Computed values

According to optB86b-vdW, C15 YIr2 (Fd-3m) has a lattice parameter a of 7.537 angstrom. As measured, it has a = 7.518 Å (C15).
At the DFT (r2SCAN) level, orthorhombic PrScO3 shows a lattice parameter a of 5.812 angstrom, a b-axis length of 8.054 angstrom and a unit-cell parameter c of 5.618 angstrom. Experimentally, it has a = 5.78, b = 8.024, c = 5.607 Å (orthorhombic perovskite, Pnma setting, powder X-ray diffraction, on the paper's own axes).
According to HSEsol, BaSm2Ti4O12 (Pm) has a lattice parameter a of 12.065 angstrom, a b-axis length of 7.544 angstrom, a unit-cell parameter c of 22.179 angstrom and a β angle of 90.38 degrees.
At the revPBE level, monoclinic MoO2 (P2_1/c) shows a magnetization M of 0.00 μ_B/atom.
According to MS2, AuSe (C2/m) has a lattice parameter a of 8.697 angstrom, a b-axis length of 3.676 angstrom, a unit-cell parameter c of 6.229 angstrom and a β angle of 105.56 degrees. Measurements on it find a = 8.355, b = 3.663, c = 6.262 Å (X-ray diffraction, on the paper's own axes).
At the BEEF-vdW level, alpha-CdSO4 (Pmn2_1) shows a lattice parameter a of 6.602 angstrom, a b-axis length of 4.897 angstrom and a unit-cell parameter c of 4.920 angstrom. Experiment gives it a = 6.558, b = 4.698, c = 4.719 Å (diffraction, on the paper's own axes).
According to r²SCAN-L, 2D layered perovskite Cs3Sb2I9 has a lattice parameter a of 8.515 angstrom and a unit-cell parameter c of 10.497 angstrom. Measurements on it find a = 8.435, c = 10.39 Å (diffraction).
According to rev-vdW-DF2, Ir has an isotropic modulus of rigidity of 228 GPa, a Young's modulus (isotropic average) of 565 GPa, a Poisson's ratio (polycrystalline average) of 0.242, an elastic modulus C11 of 606 GPa, an elastic modulus C12 of 244 GPa and an elastic modulus C13 of 244 GPa. Experimentally, it has a shear modulus of 210 GPa (fcc), a Young's modulus of 530 GPa (fcc, approximate), a Poisson's ratio of 0.26 (fcc, 293 K), a C11 of 580 GPa (single crystal, 300 K) and a C12 of 242 GPa (single crystal, 300 K).